First-principles data

With r2SCAN, we obtain for zinc-blende boron phosphide in F$\bar{4}$3m, no. 216 a mean α$_L$ (1000 K) of 5.9 ppm/K and a mean α$_L$ (1300 K) of 6.1 ppm/K.
Calculations on Heusler Co$_2$MnGe with r2SCAN yield a mean α$_L$ (1000 K) of 11.0 ppm/K and a mean α$_L$ (1300 K) of 11.2 ppm/K.
With r2SCAN, we obtain for Cr$_3$Ga in Pm$\bar{3}$n, no. 223 a mean α$_L$ (1000 K) of 15.2 ppm/K.
Calculations on Ni$_2$HfGa in Fm$\bar{3}$m, no. 225 with r2SCAN yield a mean α$_L$ (100 K) of 8.8 ppm/K, a mean α$_L$ (200 K) of 11.5 ppm/K, a mean α$_L$ (300 K) of 12.2 ppm/K, a mean α$_L$ (400 K) of 12.4 ppm/K, a mean α$_L$ (500 K) of 12.6 ppm/K and a mean α$_L$ (700 K) of 12.7 ppm/K.
Calculations on GeSiO4 in P3121 with r2SCAN yield a mean α$_L$ (200 K) of 6.2 ppm/K, a mean α$_L$ (300 K) of 7.8 ppm/K, a mean α$_L$ (400 K) of 8.7 ppm/K, a mean α$_L$ (500 K) of 9.2 ppm/K, a mean α$_L$ (700 K) of 9.8 ppm/K and a mean α$_L$ (1000 K) of 10.1 ppm/K.
With r²SCAN+rVV10, we obtain for zinc-blende indium(III) phosphide a mean α$_L$ (1000 K) of 5.2 ppm/K and a mean α$_L$ (1300 K) of 5.2 ppm/K.
With r2SCAN, we obtain for X2-yttrium monosilicate a mean α$_L$ (200 K) of 4.3 ppm/K, a mean α$_L$ (300 K) of 5.5 ppm/K, a mean α$_L$ (400 K) of 6.1 ppm/K, a mean α$_L$ (500 K) of 6.5 ppm/K, a mean α$_L$ (700 K) of 6.9 ppm/K and a mean α$_L$ (1000 K) of 7.2 ppm/K. In experiments on it, the linear thermal expansion coefficient is 8 10⁻⁶/K (approximate value).
With r2SCAN, we obtain for Zr$_5$NiSb$_3$ in P6$_3$/mcm, no. 193 a mean α$_L$ (1000 K) of 10.6 ppm/K.
Calculations on Ba$_2$TaN$_3$ in C2/c, no. 15 with r2SCAN yield a mean α$_L$ (100 K) of 7.7 ppm/K, a mean α$_L$ (200 K) of 9.8 ppm/K, a mean α$_L$ (300 K) of 10.5 ppm/K, a mean α$_L$ (400 K) of 10.9 ppm/K, a mean α$_L$ (500 K) of 11.1 ppm/K and a mean α$_L$ (700 K) of 11.4 ppm/K.
With r2SCAN, we obtain for hexagonal Pd$_2$Ge a mean α$_L$ (1000 K) of 14.9 ppm/K.
With r2SCAN, we obtain for ordered Mg$_{0.75}$Zn$_{0.25}$O in Cm, no. 8 a mean α$_L$ (1000 K) of 7.4 ppm/K and a mean α$_L$ (1300 K) of 7.5 ppm/K.
With r2SCAN, we obtain for Ti$_7$NbN$_8$ in Fm$\bar{3}$m, no. 225 a mean α$_L$ (1000 K) of 9.8 ppm/K and a mean α$_L$ (1300 K) of 10.0 ppm/K.
Calculations on GaAlN2 in P3m1 with r2SCAN yield a mean α$_L$ (100 K) of 0.4 ppm/K, a mean α$_L$ (200 K) of 1.9 ppm/K, a mean α$_L$ (300 K) of 3.4 ppm/K, a mean α$_L$ (400 K) of 4.3 ppm/K, a mean α$_L$ (500 K) of 4.8 ppm/K and a mean α$_L$ (700 K) of 5.4 ppm/K.
With r2SCAN, we obtain for beta-Ga2Se3 in Cc a mean α$_L$ (100 K) of 6.9 ppm/K, a mean α$_L$ (200 K) of 9.4 ppm/K, a mean α$_L$ (300 K) of 10.0 ppm/K, a mean α$_L$ (400 K) of 10.3 ppm/K, a mean α$_L$ (500 K) of 10.4 ppm/K and a mean α$_L$ (700 K) of 10.5 ppm/K. As measured, Ga2Se3 (Cc) has a linear thermal expansion coefficient of 8.9 10⁻⁶/K (monoclinic).
With r2SCAN, we obtain for Zr$_3$AlC$_2$ MAX phase a mean α$_L$ (100 K) of 3.5 ppm/K, a mean α$_L$ (200 K) of 5.8 ppm/K, a mean α$_L$ (300 K) of 6.8 ppm/K, a mean α$_L$ (400 K) of 7.3 ppm/K, a mean α$_L$ (500 K) of 7.6 ppm/K and a mean α$_L$ (700 K) of 7.8 ppm/K. Measurements on Zr3AlC2 (P63/mmc) find a linear thermal expansion coefficient of 7.6 10⁻⁶/K (polycrystal, in the basal plane, 298 to 673 K, variable-temperature XRD).
With r2SCAN, we obtain for Hf$_6$Pt$_7$Al$_{16}$ in Fm$\bar{3}$m, no. 225 a mean α$_L$ (100 K) of 5.3 ppm/K, a mean α$_L$ (200 K) of 7.9 ppm/K, a mean α$_L$ (300 K) of 8.9 ppm/K, a mean α$_L$ (400 K) of 9.2 ppm/K, a mean α$_L$ (500 K) of 9.4 ppm/K and a mean α$_L$ (700 K) of 9.6 ppm/K.
Calculations on CaC2-type barium peroxide with r2SCAN yield a mean α$_L$ (100 K) of 16.1 ppm/K, a mean α$_L$ (200 K) of 22.0 ppm/K, a mean α$_L$ (300 K) of 24.0 ppm/K, a mean α$_L$ (400 K) of 24.0 ppm/K and a mean α$_L$ (500 K) of 25.0 ppm/K.
With r2SCAN, we obtain for FeB-type lanthanum monosilicide a mean α$_L$ (1000 K) of 10.7 ppm/K and a mean α$_L$ (1300 K) of 10.8 ppm/K.
Calculations on LaAl$_4$ in I4/mmm, no. 139 with r2SCAN yield a mean α$_L$ (100 K) of 8.9 ppm/K, a mean α$_L$ (200 K) of 12.8 ppm/K, a mean α$_L$ (300 K) of 14.1 ppm/K, a mean α$_L$ (400 K) of 14.7 ppm/K, a mean α$_L$ (500 K) of 14.9 ppm/K and a mean α$_L$ (700 K) of 15.2 ppm/K.
Calculations on ordered InSb$_{0.25}$As$_{0.75}$ in P$\bar{4}$3m, no. 215 with r²SCAN+rVV10 yield a mean α$_L$ (1000 K) of 5.6 ppm/K and a mean α$_L$ (1300 K) of 5.6 ppm/K.
Calculations on LaIr2 in Fd-3m with r2SCAN yield a mean α$_L$ (100 K) of 7.1 ppm/K, a mean α$_L$ (200 K) of 8.3 ppm/K, a mean α$_L$ (300 K) of 8.6 ppm/K, a mean α$_L$ (400 K) of 8.7 ppm/K, a mean α$_L$ (500 K) of 8.8 ppm/K and a mean α$_L$ (700 K) of 8.9 ppm/K.
Calculations on YAlO3 in Pnma with r2SCAN yield a mean α$_L$ (1000 K) of 9.2 ppm/K and a mean α$_L$ (1300 K) of 9.3 ppm/K.
Calculations on 2H-silicon carbide with r2SCAN yield a mean α$_L$ (1000 K) of 5.0 ppm/K and a mean α$_L$ (1300 K) of 5.1 ppm/K.
With r2SCAN, we obtain for BaTi6O13 in P-1 a mean α$_L$ (1000 K) of 10.8 ppm/K and a mean α$_L$ (1300 K) of 10.9 ppm/K.